Computed values

When TiPdZn2 (Imm2) is calculated with r2SCAN+D3(BJ), the density of states within about 0.4 eV of the Fermi level is 0.451 states/eV per atom.
When Ta2Co (I4/mcm) is measured, the volume is 15.49 Å³/atom (diffraction). When Ta2Co (I4/mcm) is calculated with r²SCAN, the volume is 15.3 Å³ per atom.